When TiSn3SSe7 (P3m1) is calculated with HSE06+D3(BJ), the calculated band-gap energy is 0.65 eV. When tetragonal calcium titanate (I4/mcm) is calculated with evGW0@r2SCAN, the calculated smallest direct gap is 4.436 eV. Measurements on CaTiO3 (orthorhombic perovskite, Pnma) find a smallest direct gap of 3.5 eV (Gamma-Gamma, approximate). When HfPdSi (Pnma) (-1.5% isotropic strain within the (001) plane) is calculated with r2SCAN, the longest Pd–X distance (X = first-shell neighbor) is 3.107 Å and the (001) out-of-plane strain is 1.117 %. We ran PBEsol on rock-salt cobalt(II) oxide (remark: not the ground state) and found that its a is 4.159 Å, its calculated density is 6.918 g/cc, its mean NN distance is 2.080 Å, its shortest Co–neighbor distance in the first coordination shell is 2.080 Å and its longest Co–X distance (X = first-shell neighbor) is 2.080 Å. As measured, CoO (Fm-3m) has a = 4.267 Å (NaCl type, defective or distorted structure) and a density of 6.45 g/cm³ (cubic, 298 K). We ran HSE06 on MoO3 (P63) and found that its calculated band-gap energy is 3.52 eV. In experiments on MoO3 (orthorhombic, Pnma), the band gap is 3.03 eV (powder, UV-vis diffuse reflectance). When Ru5Pt4 (I4/mmm) is calculated with LDA, the DOS within ~0.2 eV of E_F is 0.902 states/eV per atom. When Li2MoS4 (Fd-3m) is calculated with B3PW91, the calculated band-gap energy is 2.04 eV. We ran PBEsol on magnesium iron hydride (Fm-3m) and found that its calculated band-gap energy is 1.77 eV. When TiCo4Al5 (P4/mmm) is calculated with MACE-MPA-0 (machine-learned potential), the incompressibility is 176 GPa. When TaSn3SSe7 (P3m1) (-1% isotropic strain within the (0001) plane) is calculated with BEEF-vdW, the volume is 27.3 A^3/atom. When SrCu2O2 (I41/amd) (+1.5% biaxial strain in the (110) plane) is calculated with HSE06, the calculated smallest direct gap is 3.138 eV. Experimentally, SrCu2O2 (I41/amd) has a band gap of 3.2 eV (p-type). When CSe2 (P42/mnm) (at 6 GPa) is calculated with HSE06+D3, the volume is 21.7 A^3/atom. When CoAg7 (Fm-3m) is calculated with HSE12 (remark: not the ground state), the DOS within ~0.2 eV of E_F is 0.252 states/eV per atom, the degree of spin polarisation around E_F is 0.78 % and the largest atomic spin magnetic moment is 2.089 μ_B. When V2O5 (Pbam) (+4.5% shear strain between [010] and [001]) is calculated with r2SCAN, the electron effective mass m* is 1.04 mₑ. We ran PBEsol on BaCuZn2 (Cmcm) (-0.75% [100] uniaxial strain) and found that its DOS within ~0.2 eV of E_F is 0.487 states/eV per atom, its strain energy is 0.200 meV/atom and its applied uniaxial stress (σ > 0 for tension) is -0.444 GPa. We ran r2SCAN on ScHfNi4Al2 (P-6m2) and found that its incompressibility is 146 GPa.